DFT results

Q: What does DFT-r2SCAN give for Y2BiSbS6 (Pm) (remark: doubtful)?
A: The mean electronic relative permittivity is 8.681 and the long-wavelength refractive index (mean over directions) is 2.946.

Q: What does EV93 give for rhombohedral MgSnBr6 (R-3)?
A: The mean electronic relative permittivity is 4.402 and the long-wavelength refractive index (mean over directions) is 2.098.

Task: estimate the DFT (LDA) result for Cs2PtI2Br2 (Pmm2).
Answer: mean electronic relative permittivity 3.147 and long-wavelength refractive index (mean over directions) 1.774

Task: estimate the DFT-r2SCAN result for trigonal LiScTe2 (P-3m1).
Answer: mean electronic relative permittivity 9.510 and long-wavelength refractive index (mean over directions) 3.084

Q: What does EV93 give for orthorhombic SrHN (Cmcm)?
A: The mean electronic relative permittivity is 4.016 and the long-wavelength refractive index (mean over directions) is 2.004.

Task: estimate the DFT-PBEsol result for tetragonal LaAgOSe (P4/nmm) (remark: doubtful).
Answer: mean electronic relative permittivity 7.914 and long-wavelength refractive index (mean over directions) 2.813

Task: estimate the r2SCAN+D3(BJ)-ATM result for monoclinic Ag3NbS2TeSe (Cm) (under biaxial strain of +1% in the (001) plane).
Answer: mean electronic relative permittivity 5.335 and long-wavelength refractive index (mean over directions) 2.310

Task: estimate the DFT-PBEsol result for Fr2LuAgI2Br4 (I4/mmm).
Answer: mean electronic relative permittivity 4.156, long-wavelength refractive index (mean over directions) 2.039 and birefringence (extraordinary less ordinary index) 0.102

Task: estimate the DFT-PBEsol result for La4Te2Se2HF3 (Cm) (remark: doubtful).
Answer: mean electronic relative permittivity 7.939 and long-wavelength refractive index (mean over directions) 2.818

Task: estimate the DFT-PBEsol result for monoclinic Ba2SbNbO6 (C2/m) (remark: doubtful).
Answer: mean electronic relative permittivity 6.838 and long-wavelength refractive index (mean over directions) 2.615

Task: estimate the DFT-r2SCAN result for orthorhombic La2O2S (lanthanum oxysulphide) (Pnnm).
Answer: mean electronic relative permittivity 5.175 and long-wavelength refractive index (mean over directions) 2.275
In experiments on La2O2S (P-3m1), the electronic permittivity is 4.67 and the refractive index is 2.21.

Task: estimate the AM05 result for cubic ScNbO4 (scandium orthoniobate) (F-43m).
Answer: mean electronic relative permittivity 2.570, long-wavelength refractive index (mean over directions) 1.603 and birefringence (extraordinary less ordinary index) 0.000

Q: What does EV93 give for ferroelectric lithium metatantalate (R3c)?
A: The mean electronic relative permittivity is 4.808, the long-wavelength refractive index (mean over directions) is 2.193 and the birefringence (extraordinary less ordinary index) is 0.010.
In experiments on LiTaO3 (R3c), the electronic permittivity is 4.527 (single crystal, along c, 300 K, polarized infrared reflectivity), the refractive index is 2.176 (single crystal, n0) and the size of the birefringence is 0.006 (single crystal, at 589 nm).

Q: What does AK13 give for tetragonal Ga4AlN5 (I-4)?
A: The mean electronic relative permittivity is 4.947, the long-wavelength refractive index (mean over directions) is 2.224 and the birefringence (extraordinary less ordinary index) is -0.001.
Experiment gives Al0.2Ga0.8N (alloy, P63mc) an electronic permittivity of 4.65 (film, along c, strained on GaN, infrared reflectance fit).

Task: estimate the DFT-PBEsol result for rhombohedral NaAu2AlF6 (R-3) (keeping the NaAg2AlF6 lattice) (remark: doubtful).
Answer: mean electronic relative permittivity 3.572 and long-wavelength refractive index (mean over directions) 1.890

Q: What does DFT-PBEsol give for triclinic CdHBr (P1)?
A: The mean electronic relative permittivity is 3.719 and the long-wavelength refractive index (mean over directions) is 1.928.

Task: estimate the AM05 result for GaTaO4 (F-43m) (on the lattice of GaVO4).
Answer: mean electronic relative permittivity 2.313, long-wavelength refractive index (mean over directions) 1.521 and birefringence (extraordinary less ordinary index) 0.000

Task: estimate the r2SCAN+D3(BJ)-ATM result for Na3LiSr2O4 (Cm).
Answer: mean electronic relative permittivity 3.111 and long-wavelength refractive index (mean over directions) 1.764

Task: estimate the r2SCAN+D3(BJ)-ATM result for monoclinic Sr2SnO2Se2 (C2/m).
Answer: mean electronic relative permittivity 5.263 and long-wavelength refractive index (mean over directions) 2.294

Q: What does DFT-PBEsol give for tetragonal MgScNO (P4/mmm) (remark: doubtful: two programs disagree under PBEsol)?
A: The mean electronic relative permittivity is 9.095 and the long-wavelength refractive index (mean over directions) is 3.016.

Q: What does DFT-r2SCAN give for trigonal HfTi2SiC4 (P3m1) (under biaxial strain of +1.6% in the (0001) plane) (remark: doubtful)?
A: The mean electronic relative permittivity is 14.09 and the long-wavelength refractive index (mean over directions) is 3.753.

Task: estimate the DFT-PBEsol result for tetragonal Au2ZnCl4 (I-42m) (remark: doubtful).
Answer: mean electronic relative permittivity 4.797 and long-wavelength refractive index (mean over directions) 2.190

Task: estimate the DFT (LDA) result for orthorhombic SnZn3Se2Te2 (Amm2) (remark: doubtful).
Answer: mean electronic relative permittivity 11.66 and long-wavelength refractive index (mean over directions) 3.415

Task: estimate the r2SCAN+D4 result for LaCO3F (P-62m) (+3.6% shear strain between [0001] and [11-20]).
Answer: mean electronic relative permittivity 3.103 and long-wavelength refractive index (mean over directions) 1.762

Task: estimate the DFT-PBEsol result for orthorhombic Rb2KNaAu4Se2S2 (Imm2).
Answer: mean electronic relative permittivity 5.082 and long-wavelength refractive index (mean over directions) 2.254

Task: estimate the DFT-PBEsol result for RbScTe2 (P63/mmc) (remark: doubtful).
Answer: mean electronic relative permittivity 8.480 and long-wavelength refractive index (mean over directions) 2.912

Q: What does EV93 give for orthorhombic ZnGa2O4 (zinc gallium oxide) (Imma)?
A: The mean electronic relative permittivity is 4.091 and the long-wavelength refractive index (mean over directions) is 2.023.
In experiments on ZnGa2O4 (Fd-3m), the electronic permittivity is 3.78 (single crystal, infrared ellipsometry). In experiments on ZnGa2O4 (spinel, Fd-3m), the refractive index is 2.074 (single crystal, at 300 nm, ellipsometry).

Q: What does DFT-PBEsol give for triclinic TlTeS (P1) (+2.25% biaxial strain parallel to (001), zero out-of-plane strain) (remark: doubtful)?
A: The mean electronic relative permittivity is 16.16 and the long-wavelength refractive index (mean over directions) is 4.021.

Task: estimate the DFT (LDA) result for Cs2MgI4 (I4/mmm).
Answer: mean electronic relative permittivity 3.468, long-wavelength refractive index (mean over directions) 1.862 and birefringence (extraordinary less ordinary index) -0.039

Task: estimate the r2SCAN+D3(BJ) result for α-AgGaO2 (R-3m) (remark: doubtful).
Answer: mean electronic relative permittivity 5.579 and long-wavelength refractive index (mean over directions) 2.362

Q: What does DFT-PBEsol give for CaAg2S2 (P-3m1) (remark: doubtful)?
A: The mean electronic relative permittivity is 7.982 and the long-wavelength refractive index (mean over directions) is 2.825.

Task: estimate the r2SCAN+D4 result for monoclinic KAgCdSe2 (P2/c).
Answer: mean electronic relative permittivity 4.905 and long-wavelength refractive index (mean over directions) 2.215